Simulation summary

Crystal; Symmetry; Case; Method; Remark; Result; experiment
Ga2SnI6; R3; -; r²SCAN+D3(BJ); -; hole effective mass mh* harmonically averaged over directions 1.200 m_0; -
MgHgZn2S4; R3m; -; HSE06; -; E_form -0.92 eV atom⁻¹; -
MoSi2-type Ti2Pd; I4/mmm; +1.5% biaxial strain in the (110) plane; PET-MAD-S 1.6 (machine-learned potential); -; lowest optical phonon frequency at Γ (imaginary shown as negative) 150.6 cm^-1; -
magnesium tungsten oxide (MgWO4); P2_1/c; -; HSE06; -; "mass per unit volume 2.808 g/cc; average nearest-neighbor distance 1.793 Å; a-axis length 6.059 Å; lattice constant b 10.32 Å; lattice constant c 11.94 Å; β angle of the conventional unit cell 120.4 deg"; MgWO4 (P2/c): density = 6.89 g/cm³
alpha-cristobalite GeO2; P41212; +2.25% uniaxial strain along [100], other dimensions held; PBEsol; without LO-TO splitting; highest phonon wavenumber at q = 0 (without LO–TO splitting) 916 cm^-1; unstrained GeO2 (rutile-type, P42/mnm): highest zone-centre phonon = 873 cm⁻¹ (300 K, micro-Raman spectroscopy)
VSn2S2Se4; P3m1; constrained to the TaSn2S2Se4 lattice; r²SCAN+rVV10; without LO-TO splitting; highest phonon wavenumber at q = 0 (without LO–TO splitting) 337 cm^-1; -
AcCuTeO6; P312; [11-20]–[0001] shear strain: +3.6%; AM05; -; "largest single-site spin moment (m_max) 0.871 μB; strain energy 3.252 meV per atom; shear stress 2.112 GPa"; -
MoRu2Cu; P4/mmm; -; r2SCAN; -; E_form 0.12 eV atom⁻¹; -
Ca4Nb2O9; P6_3/m; -; DD-RSH-CAM; -; calculated energy band gap 7.33 eV; -
Sn4GeSi3; Cm; -; r2SCAN; -; "hole effective mass mh* harmonically averaged over directions 0.077 m_0; Γ-point frequency of the computational cell's topmost phonon branch 349.2 cm^-1; ΔE_mix vs. Cm Ge5Si3 and Cm Sn5Si3 8.785 meV per atom"; -
Na2ScGaS4; I-4; -; GW (G0W0 from PBEsol); -; calculated lowest direct band-gap energy E_dir 4.776 eV; -
Pd5AgSi; P4/mmm; -; optB88-vdW; -; DOS within ~0.2 eV of EF 0.435 states/eV per atom; -
Hf3CN2; P-62m; -; PBEsol; -; bulk elastic modulus 239 GPa; -
ZrWSe3Te; P3m1; at 4 gigapascals; rVV10; -; volume per atom 22.6 Å³/atom; -
Cu2SnSb; R3m; -; MS1; -; "DOS within ~0.2 eV of EF 0.407 states/eV per atom; average electron speed at the Fermi level 9.628 10⁵ m/s"; -
LuZnPO; R-3m; -; HSE06; -; calculated energy band gap 1.78 eV; -
Pd5In; R32; -; PET-MAD-S 1.6 (machine-learned potential); without LO-TO splitting; highest phonon wavenumber at q = 0 (without LO–TO splitting) 199 cm^-1; -
Pb2SnSTe2; P3m1; -; PBEsol; -; "elastic stiffness constant C33 69.52 GPa; elastic stiffness constant C44 46.30 GPa; Poisson's ratio (Voigt–Reuss–Hill average) 0.261; aggregate compressional wave velocity VP 3.371 km s⁻¹; vt (polycrystal) 1.917 km s⁻¹; θD^el 204.5 K"; -
hcp cobalt metal; P6_3/mmc; +1% [1-100] uniaxial strain; HSE06; doubtful: the cell isn't fully relaxed; lowest optical phonon frequency at Γ (imaginary shown as negative) 56.80 cm^-1; -
NbW3; Immm; at 6 gigapascals; r2SCAN; -; "DOS within ~0.2 eV of EF 0.367 states/eV per atom; average electron speed at the Fermi level 8.156 10⁵ m/s"; -
SnGeSeTe; P21/m; -1% uniaxial strain along [010]; r²SCAN+rVV10; -; "strain energy 0.469 meV per atom; uniaxial stress σ (positive in tension) -0.531 GPa"; -
Cs2SrSn2Se2S2; C2/m; -; r2SCAN; -; Γ-point frequency of the computational cell's topmost phonon branch 282.7 cm^-1; -
SrGaSi; I4_1md; -; HSE06; -; calculated energy band gap 0.00 eV; -
Sc4HfTiIn6; I4/mmm; (001) biaxial strain, ε = +2.25%; r2SCAN; -; calculated energy band gap 0.00 eV; -